DFT results

compound; space group; system; functional; remark; result; observed
H2InI3Br2; P1, #1; -; HSE06+D3(BJ); doubtful; orientationally averaged effective hole mass (harmonic average) 1.873 m₀; -
Hg5SeTe4; I-4, #82; -; DFT (r2SCAN); -; "lowest ω_opt(Γ) (< 0 if imaginary) 19.94 cm-1; lattice thermal conductivity at 300 K, averaged over x, y and z 0.718 W/mK; 300 K lattice thermal conductivity (LTC) transverse to the c axis 0.717 W/mK; mean phonon thermal conductivity κ_ph at 300 K, excluding phonon-isotope scattering 0.718 W/mK"; HgTe0.8Se0.2 (alloy, zincblende, F-43m): thermal conductivity = 0.66 W/(m K) (polycrystal, 293 K, lattice part)
K2LiIrBr6; P-3m1, #164; -; DFT (PBEsol); -; formation enthalpy -1.25 eV/atom; -
MgBr2; R-3m, #166; -; rev-vdW-DF2; -; atomic volume 26.6 Å^3/atom; -
ZnCoB; P4/nmm, #129; -; SCAN; -; average DOS within approximately ±0.2 eV of the Fermi level 0.208 states/eV per atom; -
In2Si; I4/mcm, #140; using the In2Al cell parameters; HSEsol; -; calculated band gap 0.00 eV; -
LaInSe3; Pnma, #62; -; mBEEF; -; orientationally averaged effective hole mass (harmonic average) 0.483 m₀; -
Si3C; P-3m1, #164; uniaxial [11-20] strain of +3%, laterally clamped; CHGNet 0.3.0 (machine-learned potential); doubtful: it relaxed to a cell whose proportions differ from the given one's by over 8%; "energy relative to the unstrained structure 5.654 meV atom⁻¹; axial stress under uniaxial loading (tensile positive) 4.426 GPa"; -
Sn5S2Te3; Cm, #8; -; PBEsol+SOC; doubtful: the gap is so narrow that the bands may be crossed or inverted; calculated band gap 0.11 eV; -
AgAlTe2; I-42d, #122; -0.8% biaxial strain parallel to (110); DFT (PBEsol); -; calculated smallest valence-to-conduction band gap at the same k-point 1.131 eV; unstrained AgAlTe2 (chalcopyrite, I-42d): band gap = 2.2 eV
BaRhSi3; I4mm, #107; -; AM05; -; formation enthalpy -0.64 eV/atom; -
Al4PAsSb2; P-4m2, #115; -; SevenNet-l3i5 (machine-learned potential); -; "c44 31.53 GPa; Poisson's ratio (Hill) 0.311; H_V (empirical estimate) 3.924 GPa; polycrystalline P-wave velocity 5.120 km s⁻¹; transverse elastic wave velocity in the polycrystal 2.681 km s⁻¹; Debye temperature from elastic wave velocities 300.4 K"; -
MgHg4STe4; Imm2, #44; uniaxially strained by -3% along [001]; HISS; -; "calculated smallest valence-to-conduction band gap at the same k-point 0.695 eV; energy relative to the unstrained structure 2.392 meV atom⁻¹; axial stress under uniaxial loading (tensile positive) -0.760 GPa"; -
ZrS2; P6_3mc, #186; -; HSE06+D3; -; calculated smallest valence-to-conduction band gap at the same k-point 2.572 eV; -
RbCu4S3; P4/mmm; on the lattice of KCu4S3; hybrid DFT (HSE06); -; calculated band gap 0.00 eV; -
NaO2Cl; C2/c; -; PBEsol+D3; -; atomic volume 14.0 Å^3/atom; -
In4BiSb2Se; I-42m, #121; -; DFT (r2SCAN); without LO-TO splitting; top zone-centre optical mode 165 cm-1; -
Rh3ZnGa2; P4/mmm, #123; -; optB86b-vdW; -; calculated band gap 0.00 eV; -
Pb2Zn3S2Se3; R3m, #160; -; hybrid DFT (HSE06); doubtful: it includes the strain energy of another functional's geometry; formation enthalpy -0.62 eV/atom; -
Bi2Sb2S2Te3Se; Cm, #8; -; r2SCAN+D3(BJ); -; electron effective mass m* 0.16 m₀; -
KNaMg2P2; P4mm, #99; -; DFT (r2SCAN); -; atomic volume 23.2 Å^3/atom; -
BiIn3S2Te4; R3m, #160; -; HISS; -; calculated band gap 0.29 eV; -
defect chalcopyrite CdAl2Se4; -; -; vdW-DF-cx; -; atomic volume 25.9 Å^3/atom; volume = 25.20 Å³/atom (diffraction)
Ba2AgAuSb2; Pc, #7; uniaxially strained by +1% along [100]; SevenNet-0 (machine-learned potential); -; "energy relative to the unstrained structure 0.289 meV atom⁻¹; axial stress under uniaxial loading (tensile positive) 0.281 GPa"; -